{"compound": "ScSbNi2O6", "space_group": "R3, #146", "system": "ε_biax = -1.5% in the (11-20) plane, all other strains zero", "method": "DFT (PBEsol)", "remark": "not the ground state", "net magnetic moment [μB/atom]": 0.4}
{"compound": "rock-salt CrN", "space_group": "Fm-3m", "method": "AM05", "net magnetic moment [μB/atom]": 1.2}
{"compound": "MnGa", "space_group": "Pm-3m, #221", "method": "r2SCAN+SOC", "net magnetic moment [μB/atom]": 1.7}
{"compound": "Mn2CoGa", "space_group": "P4mm, #99", "method": "DFT (LDA)", "net magnetic moment [μB/atom]": 1.7, "expt.": "Mn2CoGa (F-43m): saturation moment per atom 0.525 μB (5 K, magnetometry)"}